Calculated properties

[r2SCAN meta-GGA] LaSnTaO6 (lanthanum tin tantalum oxide) (Pna21): cell volume per atom = 13 Å³/atom
[r2SCAN+rVV10] CsCuS (Pnma): cell volume per atom = 27 Å³/atom
[r2SCAN meta-GGA] N9O2RbSc2Ta2Zr6 (P-3m1): cell volume per atom = 12 Å³/atom
[r2SCAN meta-GGA] intermetallic LiCu3 (I4/mmm): cell volume per atom = 12 Å³/atom
[r2SCAN meta-GGA] Zn3MoN4 (Pmn21): cell volume per atom = 12 Å³/atom [measured: volume 12.33 Å³/atom (295 K, diffraction)]
[r2SCAN meta-GGA] Ca7Ag24AuF48 (calcium silver gold fluoride) (Cmm2): cell volume per atom = 16 Å³/atom
[r2SCAN+rVV10] realgar (As4S4) (P21/c): cell volume per atom = 25 Å³/atom [measured: volume 25.13 Å³/atom (293 K, diffraction)]
[r2SCAN+rVV10] Sr4BeSb2Te2 (Pccm): cell volume per atom = 33 Å³/atom